DFT results

formula	symmetry	system	theory	static k value	experiment
B1 ClTl	-	-1% (110) biaxial strain	GAM	18.8	unstrained ClTl (Pm-3m): static permittivity 31.9 (dielectric measurement at 2 MHz)
CLi₂N₂	No. 139	-	LDA	5.0	-
ClLi₄N	No. 166	+1.5% (10-10) biaxial strain	PBEsol	9.9	-
Ba2BiTaO6	C2/m	-	PBEsol	70.0	-